At the r²SCAN level, Zr₂W (C2/m) (in the unit cell of Ti₂W) (remark: without LO-TO splitting) shows an ω_max(Γ) of 248 cm-1.
At the r2SCAN+D3(BJ)-ATM level, Sr4Au2AsP (P2/m) shows a volume per atom of 31 Å³ per atom.
According to GGA-PBEsol, CoWP₂ (P6₃/mmc) has a calculated energy gap of 0.0 eV.
At the GW (G₀W₀@HSE06) level, CdAl₂Te₄ (P-42m) (in the unit cell of ZnAl₂Te₄) shows a calculated smallest direct gap of 2.588 eV.
At the GGA-PBEsol level, Ba3Lu2O7 (I4/mmm) (at 6 GPa) shows a volume per atom of 16 Å³ per atom.
According to MACE-MPA-0+D3(BJ) (machine-learned potential), Cs₃RbAs₄H₄ (P1) (under 3 GPa) has a volume per atom of 23 Å³ per atom.
At the GGA-PBEsol level, MgHg₂Zn₃S₆ (P3m1) shows an enthalpy of formation of -0.7 eV per atom.
At the rVV10 level, Pt₂S₃Te (P3m1) ((0001) plane strained biaxially by +1.5%) shows a density of electronic states g(E) within roughly 0.2 eV on either side of the Fermi level of 0.266 states/eV per atom, an E_strain of 4.406 meV atom⁻¹ and an avg. in-plane stress (+ = tension) of 2.257 GPa.
At the GGA-PBEsol level, Sc₅Ga₃N₈ (R-3m) (remark: doubtful) shows a lattice thermal conductivity in the c direction at 300 K of 7.415 W/mK.
At the r²SCAN level, emplectite CuBiS₂ (uniaxial strain ∥ [001]: -0.8%) shows an E_strain of 0.236 meV atom⁻¹ and an axial stress under uniaxial loading (tensile positive) of -0.425 GPa.
At the GGA-PBEsol level, Cs₂Li₄BiSb (Pmm2) shows a bulk modulus B0 of 16 GPa.
At the PET-OMat-S (machine-learned potential) level, rocksalt lead telluride (uniaxial strain ∥ [110]: +0.75%) shows a volume per atom of 36 Å³ per atom. Measurements on unstrained PbTe (Fm-3m) find a volume of 29.18 Å³/atom (diffraction).